When unstrained AlCu2Ti (Fm-3m) is measured, the volume is 13.66 Å³/atom (diffraction). Calculations on Heusler AlCu₂Ti (-1.6% (001) biaxial strain) with EAM (force field) yield a V/N of 14.7 A^3/atom. Calculations on monoclinic La₂Y₂PSbBi₂ (P2/m) (+2.4% (100) biaxial strain) with PET-MAD-S 1.6 (machine-learned potential) yield a V/N of 32.3 A^3/atom. Measurements on AuK3O (Pm-3m) find a volume of 28.78 Å³/atom (diffraction). Calculations on cubic AuK₃O (Pm3̄m) with DFT-PBEsol yield a V/N of 28.2 A^3/atom. Calculations on rhombohedral ScSbCo₂O₆ (R3) with PET-OMat-S (machine-learned potential) (remark: not the ground state) yield a V/N of 11.4 A^3/atom. With DFT (r2SCAN), we obtain for tetragonal AlMn₂Si (I4mm) a V/N of 12.7 A^3/atom. Calculations on monoclinic HfRb₂Br₄I₂ (C2/m) with MS-PBEl yield a V/N of 44.1 A^3/atom. With PET-OMAD-S (machine-learned potential), we obtain for monoclinic Zn₃PbSe₂Te₂ (Cm) a V/N of 27.8 A^3/atom. Calculations on rhombohedral Al₃GaBP₅ (R3m) (+2% (0001) biaxial strain) with DFT (r2SCAN) yield a V/N of 19.4 A^3/atom. With DFT-PBEsol, we obtain for trigonal Al₂Ga₂N₃P (P3m1) (ε_[11̄00] = +2.4%, uniaxial) a V/N of 13.0 A^3/atom. When unstrained CrB4 (Immm) is measured, the volume is 7.48 Å³/atom (293 K, diffraction). Calculations on orthorhombic CrB₄ (Immm) (ε_[100] = +0.8%, uniaxial) with MACE-MPA-0 (machine-learned potential) yield a V/N of 7.6 A^3/atom. Calculations on monoclinic BiCd₂Ag₃O₆ (C2/m) with HSE12 yield a V/N of 15.6 A^3/atom. Calculations on monoclinic PtLa₄ (P2/m) with GAM yield a V/N of 38.2 A^3/atom. Calculations on monoclinic PbLiBr₃ (P2₁/m) with optB88-vdW yield a V/N of 32.1 A^3/atom. With DFT (r2SCAN), we obtain for MgCd2S3 (P-3m1) (+4.5% biaxial strain in the (0001) plane) a V/N of 20.5 A^3/atom. Calculations on LuWO4 (P2/c) (+2.4% biaxial strain in the (010) plane) with DFT-PBEsol yield a V/N of 11.9 A^3/atom. When ZnTe (F-43m) is measured, the volume is 28.22 Å³/atom (diffraction). Calculations on hexagonal ZnTe (P6₄22) with DFT (r2SCAN) yield a V/N of 25.9 A^3/atom. Calculations on triclinic Hg₅CdS₂Se₄ (P1) (-0.5% (001) biaxial strain) with Stillinger-Weber (force field) yield a V/N of 26.9 A^3/atom. Calculations on CaSn3Te4 (Pm-3m) with SG4 yield a V/N of 30.8 A^3/atom. Calculations on cubic TaRbF₃ (Pm3̄m) with DFT (r2SCAN) yield a V/N of 16.0 A^3/atom. With r2SCAN+D3(BJ), we obtain for tetragonal Ta₃Te₂ (I4/mmm) a V/N of 22.1 A^3/atom. Calculations on Ta2AgCu5 (P4/mmm) with hybrid DFT (HSE06) yield a V/N of 13.8 A^3/atom. With hybrid DFT (HSE06), we obtain for orthorhombic Zn₆Pd₃Ti₂Zr (Imm2) a V/N of 15.2 A^3/atom. With PET-OMAD-S+D3(BJ) (machine-learned potential), we obtain for LiGaSTe (I212121) a V/N of 22.8 A^3/atom. With DFT (r2SCAN), we obtain for orthorhombic Pt₂Ir₂Sr₄CN₃ (Fmmm) a V/N of 18.9 A^3/atom. Calculations on monoclinic PNO (Cc) (+3% (001) biaxial strain) with PET-OMat-S+D3(BJ) (machine-learned potential) yield a V/N of 13.0 A^3/atom. With DFT (LDA), we obtain for RbTaSe2 (P-6m2) a V/N of 22.2 A^3/atom. Calculations on orthorhombic GeSn₃Te₃Se (Amm2) with DFT (r2SCAN) yield a V/N of 30.7 A^3/atom. With DFT (LDA), we obtain for monoclinic InHg₂AgS₄ (Cm) a V/N of 24.0 A^3/atom. With HSE12+SOC, we obtain for rhombohedral ZnNiLaGe (R3m) a V/N of 19.7 A^3/atom. Calculations on MoIrNiZn (I-4m2) with DFT (r2SCAN) yield a V/N of 13.3 A^3/atom. With DFT-PBEsol, we obtain for tetragonal NiSiP₂ (P4̄m2) a V/N of 16.5 A^3/atom. Calculations on trigonal Sn₂CuNiCo (P3m1) (+2% (112̄0) biaxial strain) with hybrid DFT (HSE06) yield a V/N of 15.9 A^3/atom.